- orthorhombic Hg3TaW2S6 (space group #38): r2SCAN+rVV10 formation energy -0.74 eV/atom
- triclinic Cr2SiO5 (space group #2): r2SCAN density 4.41 g/cm³, energy above competing phases 21 meV/atom, cohesive energy 5.86 eV/atom
- Y4SbTe3 (space group P-3m1): r2SCAN magnetic moment 0.00 μB/atom
- ScIn2S4 (space group Imma), spin-orbit: if heavy: anisotropic Eliashberg theory in r2SCAN superconducting temperature by anisotropic Eliashberg theory in r2SCAN, with any correction for spin-orbit coupling 11.0 K
- tetragonal Mn3Au4O8 (space group #92): r2SCAN+U volume 12.7 Å³/atom
- Na2MgNb4O8 (space group R-3m), gap: G0W0: the Bethe-Salpeter equation (on r2SCAN's bands, from G0W0's gap), with any spin-orbit correction photon energy of the first bright exciton, with its try's spin-orbit shift 2.33 eV
- CuScSe2 (space group P3m1), temperature: 300: r2SCAN lattice thermal conductivity in its best direction at 300 K by the Boltzmann equation in r2SCAN 3.78 W/(m K), mean lattice thermal conductivity with one isotope of each element at 300 K by the Boltzmann equation in r2SCAN 3.46 W/(m K), share of the heat-carrying phonons' scattering that is by four-phonon collisions in r2SCAN at 300 K 12 %, free path beyond which half of the heat is carried at 300 K by the Boltzmann equation in r2SCAN 56.9 nm, lattice thermal conductivity along a at 300 K by the Boltzmann equation in r2SCAN 3.78 W/(m K), lattice thermal conductivity along b at 300 K by the Boltzmann equation in r2SCAN 3.78 W/(m K)
- cubic MgPd3O4 (space group #223): HSE06 calculated least direct gap 0.40 eV, density 7.45 g/cm³, energy above competing phases 152 meV/atom
- monoclinic LiAsSeS (space group #9): r2SCAN+rVV10 volume 21.0 Å³/atom
- thortveitite-type Y2Si2O7 (110) surface: r2SCAN ionization potential 6.51 eV
- LiAlSi3C4 (space group Pmn21), (010) surface: r2SCAN surface energy 1.44 J/m2
- Ca2Ge (space group Fm-3m): r2SCAN bulk modulus 38 GPa
- monoclinic Cs2BaPbF6 (space group #14): r2SCAN magnetic moment 0.00 μB/atom
- trigonal Cd3Te2S (01-13) surface (space group #156): r2SCAN+rVV10 surface energy 0.42 J/m2
- trigonal ordered ZnTe0.8Se0.2 (space group #156): r2SCAN calculated Kane energy of the transition across the least direct gap 0.76 eV
- rhombohedral ZnBeS2 (01-18) surface (space group #160): r2SCAN+rVV10 surface energy 0.71 J/m2
- rhombohedral MgGa2As2Te2S2 (space group #166): HSE06 with spin-orbit coupling band gap by HSE06 with spin-orbit coupling 0.10 eV, inversion energy by HSE06 (negative if inverted) 0.11 eV
- orthorhombic SrMgI4 (space group #62): r2SCAN+rVV10 magnetic moment 0.00 μB/atom
- tetragonal CaRh2Si2 (space group #139), spin-orbit: if heavy: phonons alone in r2SCAN, at 300 K phonon-limited resistivity at 300 K in r2SCAN, with any correction for spin-orbit coupling 10.83 μΩ cm, mean free path of electrons at 300 K in r2SCAN, with any correction for spin-orbit coupling 15.7 nm
- Nb2ON2F (space group Fmmm): r2SCAN magnetic moment 0.00 μB/atom
- triclinic Tl2Ba2Mg11Sb2F34 (space group #2): DD-r2SCANH with spin-orbit coupling calculated band gap 8.29 eV
- monoclinic Hf3TiNi4Ge4 (space group #6): r2SCAN bulk modulus 172 GPa
- monoclinic K3Sr5ThF17 (space group #6): r2SCAN formation energy -3.97 eV/atom
- Pd4BH3 (space group Pbam): r2SCAN formation energy -0.08 eV/atom
- LuAlTeO6 (space group P312), (2-1-12) surface: r2SCAN surface energy 1.54 J/m2
- trigonal ZnGeTeO6 (space group #150): DD-r2SCANH with spin-orbit coupling excess of the least direct gap over the band gap by DD-r2SCANH 0.04 eV
- tetragonal Fe2PdPt (space group #123): r2SCAN formation energy -0.24 eV/atom
- SrCuPF (space group P4/mmm): r2SCAN+rVV10, for the best-conducting or the mean polarisation energy of the lowest plasmon for the best-conducting or the mean polarisation 1.15 eV
- CdTeO3 (space group Pbca): r2SCAN+rVV10 calculated band gap 3.88 eV [measured: CdTeO3 (phase not stated): band gap = 3.9 eV (direct)]
- trigonal W2S7 (space group #156): HSE06+D3 calculated band gap 1.79 eV
- orthorhombic K2BiVO6 (space group #62), temperature: 900, bands: hse06, doping: 19: Boltzmann transport at a constant relaxation time (r2SCAN's bands fitted to HSE06's, with spin-orbit coupling) Seebeck coefficient with 10¹⁹ electrons per cm³ at 900 K from the bands alone -513 μV/K, conductivity mass with 10¹⁹ electrons per cm³ at 900 K 1.42 mₑ, complexity factor with 10¹⁹ electrons per cm³ at 900 K 1.4, peak power factor with electrons at 900 K for 10 fs 28.5 μW/(cm K²), peak power factor with electrons at 900 K for 10 fs along the best axis 85.4 μW/(cm K²), ratio of the best axis's peak power factor with electrons at 900 K to the worst axis's at that doping 293.2
- hexagonal Zn2Mo3O8 (space group #186): HSE06 calculated least direct gap 2.93 eV [measured: smallest direct gap = 1.9 eV (single crystal, photoelectrochemical photocurrent spectrum)]